DFT results

- rhombohedral Si5CGe4 (R3m), +3% uniaxial strain parallel to [1-100]: r2SCAN a 3.851 Å, c-axis length 46.38 Å, theoretical density 3.780 g/cc, mean nearest-neighbour distance 2.266 Å, minimum first-shell distance around C 2.014 Å, maximum first-shell C–neighbour separation r_max 2.409 Å
- TiW4 (C2/m), -2.25% uniaxial strain along [010]: PBE a 13.13 Å, b lattice parameter 4.387 Å, c-axis length 2.799 Å, theoretical density 16.30 g/cc, mean nearest-neighbour distance 2.701 Å, minimum first-shell distance around Ti 2.725 Å
- monoclinic WMo6C7 (Cm), biaxially strained by +1% in the (100) plane: PBE a 7.551 Å, b lattice parameter 2.946 Å, c-axis length 13.34 Å, theoretical density 9.446 g/cc, mean nearest-neighbour distance 2.192 Å, minimum first-shell distance around W 2.188 Å
- In3AlP4 (R3m), +1% biaxial strain in the (0001) plane: PBEsol a 4.124 Å, c-axis length 39.81 Å, theoretical density 4.208 g/cc, mean nearest-neighbour distance 2.483 Å, minimum first-shell distance around P 2.359 Å, maximum first-shell P–neighbour separation r_max 2.559 Å
- In2CS (P3m1), +1% biaxial strain in the (0001) plane: PBEsol a 3.828 Å, c-axis length 6.590 Å, theoretical density 5.435 g/cc, mean nearest-neighbour distance 2.278 Å, minimum first-shell distance around S 2.556 Å, maximum first-shell S–neighbour separation r_max 2.744 Å
- orthorhombic MnIr3 (Cmcm), biaxially strained by +2% in the (001) plane: PBEsol a 5.488 Å, b lattice parameter 9.511 Å, c-axis length 4.214 Å, theoretical density 19.07 g/cc, mean nearest-neighbour distance 2.618 Å, minimum first-shell distance around Ir 2.617 Å
- rhombohedral SrCo2V2O8 (R-3): PBE+U a 5.105 Å, c-axis length 21.87 Å
- rhombohedral InGaO3 (R32), biaxially strained by -1.5% in the (0001) plane: PBE a 5.265 Å, c-axis length 14.31 Å, theoretical density 6.744 g/cc, mean nearest-neighbour distance 2.044 Å, minimum first-shell distance around O 1.991 Å, maximum first-shell O–neighbour separation r_max 2.100 Å
- monoclinic Sb4As3I3 (C2/m), biaxially strained by +2% in the (001) plane: PBE+D3(BJ) a 21.69 Å, b lattice parameter 4.103 Å, c-axis length 6.772 Å, theoretical density 6.027 g/cc, mean nearest-neighbour distance 2.815 Å, minimum first-shell distance around Sb 2.820 Å
- Nb3MoO6 (R3), +0.5% biaxial strain in the (0001) plane: r2SCAN a 4.907 Å, c-axis length 16.36 Å, theoretical density 6.874 g/cc, mean nearest-neighbour distance 2.093 Å, minimum first-shell distance around O 2.087 Å, maximum first-shell O–neighbour separation r_max 2.167 Å
- tetragonal Ag2CuAl9 (P4/mmm), biaxially strained by +0.8% in the (001) plane: r2SCAN a 4.017 Å, c-axis length 11.89 Å, theoretical density 4.519 g/cc, mean nearest-neighbour distance 2.795 Å, minimum first-shell distance around Ag 2.840 Å, maximum first-shell Ag–neighbour separation r_max 2.861 Å
- hexagonal MoVS4 (P-6m2), biaxially strained by -1.2% in the (0001) plane: PBE+D3(BJ) a 3.107 Å, c-axis length 11.87 Å, theoretical density 4.605 g/cc, mean nearest-neighbour distance 2.361 Å, minimum first-shell distance around S 2.332 Å, maximum first-shell S–neighbour separation r_max 2.389 Å
- orthorhombic Ti3VO8 (Cmmm): PBEsol a 6.461 Å, b lattice parameter 6.494 Å, c-axis length 5.828 Å, theoretical density 4.380 g/cc, mean nearest-neighbour distance 1.925 Å, minimum first-shell distance around V 1.903 Å
- monoclinic ordered Sc0.6Ga0.4N (C2/m): PBEsol a 9.690 Å, b lattice parameter 4.438 Å, c-axis length 6.796 Å, theoretical density 5.402 g/cc, mean nearest-neighbour distance 2.114 Å, conventional unit cell angle β 133.6 deg
- orthorhombic MnPO4 (Cmcm), biaxially strained by -1% in the (001) plane: PBE a 5.235 Å, b lattice parameter 7.726 Å, c-axis length 6.566 Å, theoretical density 3.749 g/cc, mean nearest-neighbour distance 1.602 Å, minimum first-shell distance around P 1.537 Å [measured: unstrained MnPO4 (purpurite, Pnma): density = 3.4 g/cm³]
- Ni2GeSi (P21/m), -1.2% uniaxial strain along [100]: PBEsol a 5.164 Å, b lattice parameter 3.405 Å, c-axis length 5.659 Å, theoretical density 7.279 g/cc, mean nearest-neighbour distance 2.288 Å, minimum first-shell distance around Ge 2.325 Å
- ScInN2 (P4/mmm): PBEsol a 3.220 Å, c-axis length 4.607 Å, theoretical density 6.529 g/cc, mean nearest-neighbour distance 2.277 Å, minimum first-shell distance around N 2.277 Å, maximum first-shell N–neighbour separation r_max 2.303 Å
- Pt2Pd (P-3m1): PBE a 2.791 Å, c-axis length 6.878 Å, theoretical density 17.77 g/cc, mean nearest-neighbour distance 2.790 Å
- cubic BaZn3Mn4O12 (Im-3): PBE+U a 7.505 Å
- alpha-Ga2O3 (R-3c), +1.2% uniaxial strain along [11-20]: PBEsol a 5.003 Å, c-axis length 13.42 Å, theoretical density 6.368 g/cc, mean nearest-neighbour distance 1.931 Å, minimum first-shell distance around O 1.930 Å, maximum first-shell O–neighbour separation r_max 2.093 Å [measured: unstrained Ga2O3 (α (corundum type), R-3c): a = 4.979, c = 13.429 Å (297 K, X-ray diffraction); unstrained Ga2O3 (α, R-3c): density = 6480 kg/m³]
- orthorhombic FeSbAs (Pmn21): PBE a 3.046 Å, b lattice parameter 5.561 Å, c-axis length 6.266 Å, theoretical density 7.899 g/cc, mean nearest-neighbour distance 2.437 Å, minimum first-shell distance around Fe 2.381 Å
- Ag2InTaO5 (P4mm): r2SCAN a 3.978 Å, c-axis length 8.213 Å, theoretical density 7.558 g/cc, mean nearest-neighbour distance 2.092 Å, minimum first-shell distance around Ag 2.512 Å, maximum first-shell Ag–neighbour separation r_max 2.748 Å
- trigonal Mg2CdZnO4 (P3m1), biaxially strained by +1% in the (11-20) plane: PBEsol a 3.339 Å, c-axis length 10.86 Å, theoretical density 4.648 g/cc, mean nearest-neighbour distance 1.998 Å, minimum first-shell distance around O 1.962 Å, maximum first-shell O–neighbour separation r_max 2.211 Å
- RuB2-type OsB2: r2SCAN a 2.881 Å, b lattice parameter 4.693 Å, c-axis length 4.080 Å, theoretical density 12.75 g/cc, mean nearest-neighbour distance 1.939 Å, minimum first-shell distance around B 1.824 Å [measured: a = 4.673, b = 2.87, c = 4.079 Å (orthorhombic OsB2 type, single crystal, 100 K, Pmmn setting, single-crystal XRD, on the paper's own axes), density = 12.83 g/cm³ (orthorhombic, theoretical density from lattice)]